{"formula": "titanium selenide (Ti2Se9)", "sg": "P-1", "xc": "r²SCAN+rVV10", "gap slope with pressure [meV/GPa]": -48.5, "calculated gap slope with log volume [eV]": 0.76, "calculated least direct gap slope with log volume [eV]": 0.59, "hydrostatic bulk modulus [GPa]": 15.7}
{"formula": "BaZnF6", "sg": "R-3m", "xc": "r²SCAN", "shear modulus [GPa]": 21.9, "Young's modulus [GPa]": 58.1, "Poisson ratio": 0.33, "density [g/cm³]": 4.68, "hydrostatic bulk modulus [GPa]": 55.3, "universal anisotropy index": 1.0}
{"formula": "Li7CoN4", "sg": "P42/nmc", "xc": "r²SCAN", "field gradient Vzz (Co) [×10²¹ V/m²]": 2.28, "field gradient's asymmetry (Co)": 0.00, "quadrupole coupling size (Co) [MHz]": 23.1, "highest NQR line (Co) [MHz]": 4.96, "field gradient Vzz (N) [×10²¹ V/m²]": 5.60, "field gradient's asymmetry (N)": 0.22}
{"formula": "intermetallic Ba4NiZn3", "sg": "Pmm2", "xc": "r²SCAN", "formation energy [eV/atom]": -0.1}
{"formula": "Ba4LaSn3O12", "sg": "Im-3m", "xc": "HSE", "sizes of the largest moments within atomic spheres (O) [μB]": 0.13}
{"formula": "intermetallic Ba2Pd2Ag", "sg": "Immm", "xc": "r²SCAN", "remark": "metallic, and in good metals electrons carry most of the heat", "bulk over shear modulus": 2.79, "longitudinal sound speed [km/s]": 3.15, "transverse sound speed [km/s]": 1.55, "mean sound speed [km/s]": 1.74, "Debye temperature [K]": 173, "minimum lattice thermal conductivity [W/(m K)]": 0.39}
{"formula": "Tb5O4(SeO3)2Cl3", "sg": "C2/m", "xc": "r²SCAN", "electron density of states mass [m_e]": 3.4, "effective density of conduction states at 300 K [per cm³]": 1.6e+20, "distance to the next conduction band [eV]": 0.25, "hole mass [m_e]": 2.0, "hole density of states mass [m_e]": 7.8, "effective density of valence states at 300 K [per cm³]": 5.4e+20}
{"formula": "Zr2Ni", "sg": "C2/m", "xc": "r²SCAN", "shear modulus [GPa]": 39.8, "Young's modulus [GPa]": 107, "Poisson ratio": 0.35, "density [g/cm³]": 7.10, "hydrostatic bulk modulus [GPa]": 114, "universal anisotropy index": 0.70, "lab value": "Zr2Ni (CuAl2 type (C16), I4/mcm): bulk modulus 119 GPa (extrapolated to 0 K); Zr2Ni (I4/mcm): density 7.234 g/cm³ (single crystal, 293 K); Zr2Ni (I4/mcm): Young's modulus 76.82 GPa (polycrystal, film, nanoindentation)"}
{"formula": "C3H3CsN2O3S", "sg": "P21/c", "xc": "r²SCAN+rVV10 shifted to the HSE06 gap", "refractive index at 589 nm (nearly perpendicular to the ab plane)": 1.65, "refractive index at 589 nm (along b)": 1.67, "refractive index at 589 nm (at 10° from a)": 1.75}
{"formula": "Rb2Mn2(SO4)3", "sg": "P213", "xc": "r²SCAN+U", "formation energy [eV/atom]": -2.0}
{"formula": "YBi2O4Te", "sg": "P4/mmm", "xc": "r²SCAN", "states at the Fermi level [per eV per atom]": 0.13}
{"formula": "lanthanum rhodium antimonide (LaRh3Sb2)", "sg": "C2/m", "xc": "r²SCAN", "plasma frequency [eV]": 2.07, "rms Fermi velocity [×10⁵ m/s]": 3.34, "resistivity times mean free path [×10⁻¹⁶ Ω m²]": 41.6, "lowest plasma frequency [eV]": 1.33, "highest plasma frequency [eV]": 2.46, "resistivity times mean free path along best axis [×10⁻¹⁶ Ω m²]": 32.4}